Calculated properties

DFT-r2SCAN gives a neutral vacant nitrogen site (Va_{N}) in cubic CrHf2N4 (space group Fd-3m) (N-rich) a defect formation enthalpy ΔH_f of 0.8 eV.
DFT-HSE06 predicts that monoclinic GaTi2VO8 (space group Pc) has a calculated E_g^dir of 3.35 eV and a bandgap calculated with spin–orbit coupling (SOC) of 3.28 eV.
RPBE predicts that the (0001) surface of Y2Ru3Si (space group R-3m) has an E_ad of N using RPBE of -1.62 eV.
DFT-r2SCAN gives rhombohedral Mg2HfZrO6 (space group R3) an E_f of -3.4 eV atom⁻¹.
Experimentally, As4S6 (amorphous) has a band gap of 2.4 eV. Experimentally, As4S6 (phase not stated) has a smallest direct gap of 2.8 eV (single crystal, absorption). DFT-HSE06 gives cubic arsenic trisulfide (space group Fd-3m) a calculated E_g^dir of 2.97 eV and a bandgap calculated with spin–orbit coupling (SOC) of 2.95 eV.
DFT-r2SCAN predicts that the (3-1-21) surface of Ho3Pt2 (space group R-3) has a γ_surf of 1.1 J m-2.
As measured, Ga2S3 (Cc) has a formation enthalpy of -516 kJ/mol (298 K, thermochemical tables). r²SCAN+rVV10 gives monoclinic gallium(III) sulfide (space group Cc) an E_f of -0.8 eV atom⁻¹.
DFT-r2SCAN gives α-V3S(110) surface a γ_surf of 1.8 J m-2.
r²SCAN+rVV10 predicts that tetragonal LiLa2I3 (space group I4/mmm) has a volume of 32 A^3/atom.
DFT-r2SCAN gives orthorhombic MnNi12Si12 (space group Pmmm) a G of 104 GPa and a Young's modulus of 263 GPa.
DFT-r2SCAN predicts that AlP (space group R-3) has a net magnetization of 0.0 Bohr magnetons per atom.
DFT-r2SCAN predicts that hexagonal Sc2ZrTlP2S2(0001) surface (space group P63/mmc) has a γ_surf of 0.2 J m-2.